Simulation summary

Q: What does PBEsol give for the (100) surface of BiNbTe4 (space group Pmn21) (5.7 Å film)?
A: The ionization energy is 4.89 eV.

Q: What does PBE give for a sheet of Bi2Te3?
A: The ionization energy is 5.36 eV.

Q: What does r2SCAN give for a (112̄0) slab of Al₂AsGaSr (space group P3m1) (4.2 Å thick film)?
A: The mean distance to the nearest neighbour is 2.622 Å, the distance between the film's outermost nuclei is 2.816 Å and the shortest distance between two atoms is 2.459 Å.

Task: estimate the PET-OMat-S (machine-learned potential) result for a (112̄0) slab of ordered In₀.₈Ga₀.₂P₀.₄As₀.₆ (space group R3m) (6.3 Å thick film).
Answer: surface energy 0.49 J/m2

Task: estimate the LDA result for a (110) slab of bcc iron (22.0 Å thick film).
Answer: net magnetic moment 2.20 μB/atom

Q: What does PBE+D3 give for a neutral Se vacancy in a sheet of GaSe (36-atom cell)?
A: The electron affinity is 4.45 eV.

Task: estimate the SevenNet-l3i5 (machine-learned potential) result for a (112̄0) slab of CHfNTi (space group R3m) (7.8 Å thick film).
Answer: surface energy 2.82 J/m2

Q: What does LAK give for a (112̄0) slab of Ge₂SeSnTe₂ (space group P3m1) (4.2 Å thick film) (remark: doubtful: it includes the strain energy of another functional's geometry)?
A: The surface energy is 0.15 J/m2.

Task: estimate the PBE+D3(BJ) result for P substituting for S (site 2 of 3) in Hf2TiS3Se3 (space group P3m1) (16.7% P).
Answer: lattice constant a 3.570 Å, lattice constant c 17.41 Å, mean distance from the doped site to its 3 nearest neighbours 2.609 Å and change in volume per atom -1.559 %

Q: What does SevenNet-0 (machine-learned potential) give for Co (cobalt) (space group Fd3̄m)?
A: The volume is 11.4 Å³/atom.
Measurements on Co (Fm-3m) find a volume of 11.13 Å³/atom (diffraction).

Q: What does r2SCAN give for pseudobrookite-type trititanium pentoxide?
A: The density of states within about 0.4 eV of the Fermi level is 0.391 states/eV per atom, the spin polarisation near the Fermi level is 77.36 % and the largest spin moment on one atom is 0.652 μB.

Q: What does SevenNet-l3i5 (machine-learned potential) give for Al₄InLu₃O₁₂ (space group R3)?
A: The transverse speed of sound in a polycrystal is 3.507 km/s and the elastic Debye temperature is 531.3 K.

Q: What does r2SCAN give for a (110) film of NiZn (~12 Å thick, outermost Zn replaced by Ag)?
A: The work function is 4.66 eV.

Q: What does LDA give for a (101̄0) slab of C₂NbTi (space group R3̄m) (3.6 Å thick film)?
A: The work function is 3.72 eV.

Q: What does revPBE give for a substitutional Pb impurity at the Li site in LiPd₃ (space group Pm3̄m) (site fraction 1/8)?
A: The density of states within about 0.4 eV of the Fermi level is 0.854 states/eV per atom.

Q: What does r2SCAN give for a substitutional Ge impurity at the Ga site (site 2 of 3) in ordered Ga₁.₅Al₀.₅O₃ (space group R3) (dopant: Ge, 4.76%)?
A: The lattice constant a is 4.943 Å, the lattice constant c is 13.35 Å, the mean distance from the doped site to its 6 nearest neighbours is 1.952 Å and the change in volume per atom is 0.783 %.

Q: What does PBE give for Al₄GaInSb₆ (space group P3m1)?
A: The lattice constant a is 4.453 Å and the lattice constant c is 21.79 Å.

Task: estimate the PBE+D3(BJ) result for a sheet of NiPS₂Se (space group C2) (2-layer slab).
Answer: work function 5.07 eV

Q: What does rSCAN give for rhombohedral perovskite LAO?
A: The calculated band gap is 4.55 eV.
Measurements on LaAlO3 (R-3c) find a band gap of 5.6 eV (single crystal, optical measurement).

Q: What does HSE06 give for a sheet of 3R-MoS2 (space group R3m) (5 layers) (remark: doubtful)?
A: The ionization energy is 5.35 eV.
Measurements on MoS2 (2H monolayer, P63/mmc) find an ionisation energy of 6.02 eV (monolayer, UPS).

Q: What does PBEsol give for Ba2TiMnSb4 (space group I-4m2) (remark: doubtful)?
A: The net magnetic moment is 0.38 μB/atom.

Task: estimate the HSE06@PBE result for the (001) surface of beta-TaNO (space group P21/c) (7.7 Å film).
Answer: ionization energy 7.55 eV

Task: estimate the PBEsol result for LuOF (lutetium oxyfluoride) (space group R3̄m).
Answer: formation energy -3.86 eV/atom

Q: What does r²SCAN+D3(BJ) give for a neutral Cd antisite on the Zn site in ordered Zn₀.₇₅Cd₀.₂₅Cl₂ (space group R3̄m) (24-atom supercell, referenced to the pure elements)?
A: The formation energy is 0.04 eV.